Sc3InGa2N6 (space group #5) by PET-OMAD-S (machine-learned potential) => average volume per atom 10.9 Å³/atom
Rb4CuPBr3 (space group P-6m2), at 2 GPa by MACE-MPA-0 (machine-learned potential) => average volume per atom 37.4 Å³/atom
beta-brass (CuZn) (space group Pm-3m) by DFT-PBE => average volume per atom 13.0 Å³/atom; vs experimental value: volume 12.77 Å³/atom (diffraction)
TaRu2Al (space group #123) by DFT-PBE => average volume per atom 14.8 Å³/atom
orthorhombic NbPO5 (space group Pnma), +2% uniaxial strain along [100] by PET-OMat-S+D3(BJ) (machine-learned potential) => average volume per atom 15.1 Å³/atom; vs experimental value: unstrained NbPO5 (Pnma): volume 14.25 Å³/atom (diffraction)
CdHgSeTe (space group #160) by Stillinger-Weber (force field) => average volume per atom 30.9 Å³/atom
W3AlC2 (space group #194) by PET-MAD-S 1.6 (machine-learned potential) => average volume per atom 12.4 Å³/atom
FePtNi6 (space group #123) by DFT-PBE => average volume per atom 11.7 Å³/atom
PbFCl-type ZrOS, -3% [110] uniaxial strain by DFT (r2SCAN) => average volume per atom 13.6 Å³/atom; vs experimental value: unstrained ZrOS (P213): volume 15.40 Å³/atom (diffraction)
InGa3S4 (space group #156) by r2SCAN+D3(BJ) => average volume per atom 22.6 Å³/atom
SrCaSn2O6 (space group #121) by DFT-PBEsol => average volume per atom 12.9 Å³/atom
Al3PAsSb (space group #44) by MACE-MPA-0 (machine-learned potential) => average volume per atom 24.2 Å³/atom
PrOCl (space group #129) by SevenNet-0 (machine-learned potential) => average volume per atom 19.4 Å³/atom; vs experimental value: volume 18.63 Å³/atom (diffraction)
Au2GeS3 (space group #9) by SCAN => average volume per atom 22.6 Å³/atom
NiSi2 (space group #225) by DFT-PBEsol => average volume per atom 13.1 Å³/atom; vs experimental value: volume 13.17 Å³/atom (diffraction)
TaTiRu2Co2 (space group #44) by DFT-PBEsol => average volume per atom 13.5 Å³/atom
Pb2Ge2Se2TeS (space group #123) by PET-MAD-S 1.6 (machine-learned potential) => average volume per atom 27.2 Å³/atom
Ti3MoN2 (space group #44) by DFT (LDA) => average volume per atom 11.9 Å³/atom
BaPbN2C2S2Cl2 (space group #6), -0.8% [010] uniaxial strain by DFT-PBEsol => average volume per atom 21.3 Å³/atom
ThZn2 (space group #191) by DFT-PBEsol => average volume per atom 20.6 Å³/atom; vs experimental value: volume 21.71 Å³/atom (diffraction)
TiMoCo6 (space group P-6m2) by DFT-PBE => average volume per atom 11.4 Å³/atom
Hf2ZrTiO8 (space group #12), -2.25% isotropic strain within the (001) plane by DFT-PBE => average volume per atom 12.0 Å³/atom
Hg2NiNb2O8 (space group #15) by PBE+U => average volume per atom 13.0 Å³/atom
Cs (space group Fm-3m) by MACE-MPA-0 (machine-learned potential) => average volume per atom 131.8 Å³/atom; vs experimental value: Cs (Im-3m): volume 110.45 Å³/atom (5 K, diffraction)